Simulation summary

According to DFT-PBEsol, tetragonal Ge2SiC (P-4m2) (uniaxial ε_[110] = +2.25%, ε_⊥ = 0) has a density of states within about 0.2 eV of the Fermi level of 0.068 states/eV per atom, an energy relative to the unstrained cell of 4.553 meV/atom and a uniaxial stress, positive in tension of 4.030 GPa.

According to DFT (LDA), NiSnSb (Pmn21) has a density of states within about 0.2 eV of the Fermi level of 0.341 states/eV per atom.

According to DFT-r2SCAN, rhombohedral CuGeSbTe (R3m) (at the lattice parameters of CuGeAsTe) has a density of states within about 0.2 eV of the Fermi level of 0.145 states/eV per atom.

At the OFR2 level, tetragonal Rh2FeMn3 (P4/mmm) shows a density of states within about 0.2 eV of the Fermi level of 0.672 states/eV per atom, a spin polarisation near the Fermi level of 80.99 % and a largest spin moment on one atom of 3.473 μB.

According to DFT-PBEsol, cubic NiIrScY (F-43m) has a density of states within about 0.2 eV of the Fermi level of 0.537 states/eV per atom, a mean Fermi velocity of 5.797 10⁵ m/s, a shear modulus (Hill average) of 42.08 GPa, a Young's modulus (Hill average) of 114.0 GPa, an elastic constant C11 of 177.1 GPa and an elastic constant C12 of 108.0 GPa.

At the DFT (LDA) level, tetragonal Zr2ScMg (P4mm) shows a density of states within about 0.2 eV of the Fermi level of 1.209 states/eV per atom and a mean Fermi velocity of 1.910 10⁵ m/s.

According to DFT-r2SCAN, L10 PdNi (P4/mmm) has a density of states within about 0.2 eV of the Fermi level of 1.266 states/eV per atom, a mean Fermi velocity of 3.187 10⁵ m/s, a spin polarisation near the Fermi level of -78.58 % and a largest spin moment on one atom of 0.946 μB.

At the DFT-PBEsol level, tetragonal PdPtRhTa (I-4m2) shows a density of states within about 0.2 eV of the Fermi level of 0.609 states/eV per atom, a mean Fermi velocity of 3.783 10⁵ m/s, a shear modulus (Hill average) of 119.5 GPa, a Young's modulus (Hill average) of 313.0 GPa, an elastic constant C11 of 367.0 GPa and an elastic constant C12 of 223.3 GPa.

According to DFT-PBEsol, VB2 (R-3m) has a density of states within about 0.2 eV of the Fermi level of 0.189 states/eV per atom.

At the DFT-PBEsol level, cubic GaRu3 (Fm-3m) shows a density of states within about 0.2 eV of the Fermi level of 0.898 states/eV per atom, a mean Fermi velocity of 2.315 10⁵ m/s, a spin polarisation near the Fermi level of -12.88 % and a largest spin moment on one atom of 0.923 μB.

At the OFR2 level, trigonal SiGe4C (P3m1) (uniaxial ε_[1-100] = +2.25%, ε_⊥ = 0) shows a density of states within about 0.2 eV of the Fermi level of 0.079 states/eV per atom.

According to BEEF-vdW, monoclinic AgCoTe4 (P2/m) has a density of states within about 0.2 eV of the Fermi level of 0.580 states/eV per atom, a shear modulus (Hill average) of 16.26 GPa, a Young's modulus (Hill average) of 42.00 GPa, a Poisson's ratio (Hill average) of 0.292, a longitudinal speed of sound in a polycrystal of 2.800 km/s and a transverse speed of sound in a polycrystal of 1.519 km/s.

At the WC level, B20 PtAl (P213) (+1.6% biaxial strain in the (111) plane, other dimensions held) shows a density of states within about 0.2 eV of the Fermi level of 0.223 states/eV per atom.

According to AM05, orthorhombic NiW2 (Cmmm) (at the lattice parameters of W2Mo) has a density of states within about 0.2 eV of the Fermi level of 1.124 states/eV per atom.

At the DFT-PBEsol level, MgLaAg2Zn2 (P-3m1) shows a density of states within about 0.2 eV of the Fermi level of 0.670 states/eV per atom, a shear modulus (Hill average) of 11.15 GPa, a Young's modulus (Hill average) of 31.78 GPa, an elastic constant C11 of 127.8 GPa, an elastic constant C12 of 63.23 GPa and an elastic constant C13 of 47.03 GPa.

At the DFT-r2SCAN level, PdGa3 (Cmcm) shows a density of states within about 0.2 eV of the Fermi level of 0.332 states/eV per atom.

According to AM05, cubic InCuAuZr (F-43m) has a density of states within about 0.2 eV of the Fermi level of 0.367 states/eV per atom and a mean Fermi velocity of 6.372 10⁵ m/s.

According to r2SCAN+D3(BJ), SnGe3C2 (P3m1) (+1.6% biaxial strain in the (0001) plane, other dimensions held) has a density of states within about 0.2 eV of the Fermi level of 0.110 states/eV per atom.

At the DFT-HSE06 level, orthorhombic ZrGe (zirconium monogermanide) (Cmcm) shows a density of states within about 0.2 eV of the Fermi level of 0.274 states/eV per atom.

According to DFT (LDA), Pt3TeS2Se3 (P3m1) has a density of states within about 0.2 eV of the Fermi level of 0.242 states/eV per atom.

At the r2SCAN+rVV10 level, tetragonal Co8Pd (I4/mmm) ((001)-plane biaxial strain: +3%) shows a density of states within about 0.2 eV of the Fermi level of 0.763 states/eV per atom, a spin polarisation near the Fermi level of -63.97 %, a largest spin moment on one atom of 2.000 μB, an energy relative to the unstrained cell of 11.61 meV/atom and a mean in-plane stress, positive in tension of 5.070 GPa.

At the vdW-DF-cx level, tetragonal ZnV2Zr3 (P4/mmm) (at the lattice parameters of Zr3Ti2Zn) shows a density of states within about 0.2 eV of the Fermi level of 1.528 states/eV per atom.

According to rVV10, tetragonal Ni5AsTe2 (I4/mmm) has a density of states within about 0.2 eV of the Fermi level of 0.810 states/eV per atom, a shear modulus (Hill average) of 19.01 GPa, a Young's modulus (Hill average) of 49.94 GPa, an elastic constant C11 of 100.7 GPa, an elastic constant C12 of -10.72 GPa and an elastic constant C13 of 40.23 GPa.

According to r2SCAN+SOC, Cd3PbSe4 (Pmmm) has a density of states within about 0.2 eV of the Fermi level of 0.096 states/eV per atom.

At the DFT-r2SCAN level, tetragonal SnSr2BaN (P4/mmm) shows a density of states within about 0.2 eV of the Fermi level of 1.007 states/eV per atom, a Drude plasma energy (mean over directions) of 2.979 eV, a Drude plasma energy (in the basal plane) of 2.631 eV, a Drude plasma energy (along c) of 3.575 eV, a resistivity times mean free path, ρλ (mean over directions) of 19.71 10⁻¹⁶ Ω m² and a resistivity times mean free path, ρλ (in the basal plane) of 23.99 10⁻¹⁶ Ω m².

According to HISS, WP2 (Cmc21) (+2% biaxial strain in the (001) plane, other dimensions held) has a density of states within about 0.2 eV of the Fermi level of 0.143 states/eV per atom, an energy relative to the unstrained cell of 18.89 meV/atom and a mean in-plane stress, positive in tension of 10.01 GPa.

At the DFT-PBEsol level, tetragonal IrMn7 (I4/mmm) (remark: doubtful) shows a density of states within about 0.2 eV of the Fermi level of 1.123 states/eV per atom, a spin polarisation near the Fermi level of -3.25 %, a shear modulus (Hill average) of 136.3 GPa, a Young's modulus (Hill average) of 331.9 GPa, an elastic constant C11 of 289.9 GPa and an elastic constant C12 of 139.4 GPa.

At the WC level, cubic Nb3TiC4 (Pm-3m) shows a density of states within about 0.2 eV of the Fermi level of 0.336 states/eV per atom.

At the DFT-r2SCAN level, orthorhombic Pd2Si (palladium silicide) (Immm) (at the lattice parameters of Cu2Si) shows a density of states within about 0.2 eV of the Fermi level of 0.367 states/eV per atom, a mean Fermi velocity of 8.701 10⁵ m/s, a Drude plasma energy (mean over directions) of 8.244 eV and a resistivity times mean free path, ρλ (mean over directions) of 6.921 10⁻¹⁶ Ω m². When unstrained Pd2Si (P-62m) is measured, the plasma energy is 2.8 eV (Drude fit to optical constants).

At the vdW-DF2 level, Ca2HfZrAs4 (P2/m) (on the lattice of Ca2HfZrP4) shows a density of states within about 0.2 eV of the Fermi level of 0.129 states/eV per atom.

At the WC level, trigonal V2HfC3 (P-3m1) shows a density of states within about 0.2 eV of the Fermi level of 0.392 states/eV per atom.

According to PBEsol+SOC, rhombohedral Co2LaSi (R-3m) has a density of states within about 0.2 eV of the Fermi level of 0.919 states/eV per atom.